hexagonal HfCr (space group P-6m2) by PW91 => magnetic moment 1.10 μB/atom
PtAg2Cu3 (space group Cm) by EAM (force field) => bulk modulus 132 GPa
TaNbN (space group Cm), +1.5% biaxial strain in the (001) plane by PBEsol => longest distance from Nb to its first shell of neighbours 2.168 Å, strain normal to the (001) plane -1.261 %
cubic AlCNi3 (space group Pm-3m) by LDA => Poisson's ratio (Hill average) 0.340, longitudinal speed of sound in a polycrystal 7.178 km/s, transverse speed of sound in a polycrystal 3.531 km/s, elastic Debye temperature 546.9 K
trigonal ScAlN2 (space group P3m1), +3.6% uniaxial strain along [11-20], other dimensions held by HSE06 => theoretical smallest direct gap 4.322 eV
zinc telluride (ZnTe) by PBEsol0 => theoretical smallest direct gap 2.654 eV [measured: band gap = 2.25 eV (sphalerite, at Γ)]
2H-SiGe, +2.4% uniaxial strain along [11-20] by GFN1-xTB (tight binding) => volume 23.4 Å³/atom
zinc-blende CdTe (space group F-43m), -1% uniaxial strain along [111] by PBE+D3(BJ) (remark: without LO-TO splitting) => highest zone-center phonon 145 cm-1 [measured: unstrained CdTe (F-43m): highest zone-centre phonon = 141 cm⁻¹ (Raman scattering)]
delafossite CuInO2 (space group R-3m), -0.5% biaxial strain in the (10-10) plane by PET-OMat-S (machine-learned potential) => volume 14.2 Å³/atom [measured: unstrained CuInO2 (R-3m): volume = 13.60 Å³/atom (diffraction)]
LuAlO3 (space group R-3c) by MACE-MPA-0 (machine-learned potential) => lowest optical phonon at the zone centre (negative if imaginary) -47.16 cm⁻¹
Mg2CdZnO4 (space group P4/mmm), -1% biaxial strain in the (100) plane by HSE06@PBE => theoretical smallest direct gap 3.626 eV
B2 CoFe, at 3 GPa by MACE-MPA-0 (machine-learned potential) => volume 11.5 Å³/atom [measured: CoFe (Pm-3m) at ambient pressure: volume = 11.66 Å³/atom (diffraction)]